First-principles data

NiSnSb2 in #156, (11-20) face, 4.1 Å slab by PBEsol+DMFT → calculated electronic band gap 0.00 eV
AgNCO in P21/m, sheet, 1 layer by HISS → calculated electronic band gap 4.42 eV
bismuth trifluoride in #63 by HISS+SOC → calculated electronic band gap 6.13 eV
Pb2SSe in #129, (101) face, 12.3 Å slab by HSE03 → calculated electronic band gap 1.13 eV; vs measured: bulk PbS0.5Se0.5 (alloy, Fm-3m): band gap = 0.33 eV (300 K)
Hf2PdCu2 in P4/mbm, (100) surface, 6.8 Å film by vdW-DF-C09 → calculated electronic band gap 0.00 eV
ZrAu2, film, in (110) orientation,, thickness ≈ 10 Å by DFT (r2SCAN) → calculated electronic band gap 0.00 eV
CuHg2AlSe4 in #82 by B3PW91 → calculated electronic band gap 1.09 eV
LiCl in F-43m, (110) surface, 15.4 Å film by hybrid DFT (HSE06) → calculated electronic band gap 7.20 eV; vs measured: bulk LiCl (Fm-3m): band gap = 9.5 eV (approximate, exciton absorption not clearly separated, optical absorption)
MgTaIrZn in #216, (110) face, 13.3 Å slab by r2SCAN+SOC → calculated electronic band gap 0.00 eV
TaNbInC in P-6m2, (11-20) surface, 7.9 Å film by DFT (r2SCAN) → calculated electronic band gap 0.00 eV
Al8C2S7O in Cm by r2SCAN0 → calculated electronic band gap 4.08 eV
VTaC2 in C2/m, (100) surface, 6.5 Å film by vdW-DF → calculated electronic band gap 0.00 eV
Mg4Pt2Ag in R-3m, (0001) surface, 14.2 Å film by r2SCAN+SOC → calculated electronic band gap 0.00 eV
cubic lutetium pyrogermanate by HSE03 → calculated electronic band gap 4.95 eV
Zr2PdAl2 in P4/mbm, (100) surface, 19.4 Å film by DFT (PBEsol) → calculated electronic band gap 0.00 eV
MgSc4PdCu2 in R-3m, (11-20) surface, 4.7 Å film by HSE12s → calculated electronic band gap 0.00 eV
YAuO in P4/nmm, (100) surface, 5.7 Å film by HISS+SOC → calculated electronic band gap 0.71 eV
KInO2 in #194 by hybrid DFT (HSE06) → calculated electronic band gap 3.72 eV
Ga2AsSb in I-42d by DFT (PBEsol) → calculated electronic band gap 0.16 eV; vs measured: GaAs0.5Sb0.5 (alloy, F-43m): band gap = 0.81 eV
VNiGa in #194, (10-10) face, 10.7 Å slab by r2SCAN+SOC → calculated electronic band gap 0.00 eV
Ca2IrRh3 in #166 by optB88-vdW → calculated electronic band gap 0.00 eV
K2AgVCl6 in #164, (10-10) face, 5.9 Å slab by hybrid DFT (HSE06) → calculated electronic band gap 2.67 eV
bismuth selenobromide in #156, 2D sheet, number of layers: 2 by TPSS → calculated electronic band gap 1.38 eV; vs measured: bulk BiSeBr (Pnma): optical gap = 1.5 eV (light polarised E parallel to c)
Ag7AuAlGeSb in Cm by hybrid DFT (HSE06) → calculated electronic band gap 0.00 eV